1. CoSrNaH6 (F-43m): GGA-PBEsol bulk modulus B 42 GPa
2. Bi4In2Ba3 (C2/m): PET-OMAD-S (machine-learned potential) formation energy per atom -0.7 eV/atom
3. MnRb2CsO4 (I-42m), 1.5 GPa: GGA-PBEsol magnetic moment per atom 0.2 μB per atom
4. NbNiO3 (R-3c): GGA-PBEsol DOS near E_F (about ±0.2 eV) 0.737 states/eV per atom, spin polarization near E_F -97.78 %, largest on-site spin moment 0.992 μB
5. AlPt2Ti (P4/mmm), under biaxial strain of -2% in the (001) plane: SCAN DOS near E_F (about ±0.2 eV) 0.467 states/eV per atom, mean Fermi speed 4.736 10⁵ m/s, mean in-plane stress (negative in compression) -5.223 GPa
6. TaAg2LiSe4 (I-4), [100] axis strained uniaxially by -1.5%: SG4 ΔE vs. the undeformed cell 0.398 meV atom⁻¹, uniaxial stress σ (positive in tension) -0.325 GPa
7. diarsenic trisulfide (As2S3) (R-3c): r²SCAN (remark: doubtful: it relaxed to a cell whose proportions differ from the given one's by over 8%) second-order elastic constant C11 3.14 GPa, second-order elastic constant C12 10.07 GPa, second-order elastic constant C13 6.12 GPa, second-order elastic constant C33 12.51 GPa, second-order elastic constant C44 6.92 GPa
8. GaZnHf (P63/mmc): r²SCAN DOS near E_F (about ±0.2 eV) 0.330 states/eV per atom
9. magnesium metagermanate (MgGeO3) (Pbca), under biaxial strain of -2.25% in the (001) plane: r²SCAN cell volume per atom 11 Å³ per atom [experiment: unstrained MgGeO3 (C2/c): volume = 10.88 Å³/atom (293 K, diffraction)]
10. InKBr3 (R3): PET-MAD-S 1.6+D3(BJ) (machine-learned potential) lowest zone-center optical phonon frequency (negative if imaginary) 35.33 1/cm
11. YGdP2 (R-3m): PET-OMat-S (machine-learned potential) second-order elastic constant C44 65.51 GPa, Poisson's ratio from the Hill-averaged bulk and shear moduli 0.234, polycrystalline longitudinal sound velocity 5.176 km s⁻¹, v_t (polycrystal) 3.049 km s⁻¹, θ_D from elastic constants 352.6 K
12. InAl7As8 (P-3m1): r²SCAN ρ_calc 4.993 g cm⁻³, avg. NN distance r_NN 2.618 Å, unit cell dimension a 7.573 Å, unit cell dimension c 6.046 Å, As-site bond length averaged over the 6 nearest neighbours 2.659 Å
13. AlAuZr2 (I4/mmm): GGA-PBEsol lowest zone-center optical phonon frequency (negative if imaginary) 93.96 1/cm
14. Nb3TiSSe7 (P3m1): PET-OMat-S (machine-learned potential) (remark: doubtful: it includes the strain energy of another functional's geometry) formation energy per atom -0.9 eV/atom
15. C12H12Br2Cl2CuN2 (P-1), under biaxial strain of +3% in the (001) plane: r²SCAN+D4 magnetic moment per atom 0.0 μB per atom
16. Al3BN4 (Imm2): GGA-PBEsol CBM effective mass 0.45 m_e
17. lanthanum pyrosilicate (La2Si2O7) (C2/m): r²SCAN formation energy per atom -3.5 eV/atom
18. Sb2Se2Te (R-3m), [0001] axis strained uniaxially by -2%: HSE06+D3 mean transverse normal strain 0.324 %
19. InGa6As5Bi2 (Imm2), +1.5% biaxial strain in the (001) plane: r²SCAN largest As–ligand distance in the first coordination shell 2.637 Å, out-of-plane strain normal to (001) -1.419 %
20. Cu2AgPS4 (I-42m): GGA-PBEsol bulk modulus B 85 GPa
21. PbFeBa2S6 (P4/mmm): SCAN+rVV10 magnetic moment per atom 0.4 μB per atom
22. InCoCa (Pnma): GGA-PBEsol DOS near E_F (about ±0.4 eV) 1.006 states/eV per atom, shear modulus (VRH average) 27.28 GPa, aggregate Young's modulus Y (VRH) 72.37 GPa, Poisson's ratio from the Hill-averaged bulk and shear moduli 0.326, polycrystalline longitudinal sound velocity 4.236 km s⁻¹, v_t (polycrystal) 2.150 km s⁻¹
23. AuBi (Cmmm), on the lattice of AuIn: PBEsol+SOC DOS near E_F (about ±0.2 eV) 0.346 states/eV per atom, mean Fermi speed 11.32 10⁵ m/s
24. La2HfRh4Sn3 (P-4m2): BEEF-vdW DOS near E_F (about ±0.2 eV) 0.664 states/eV per atom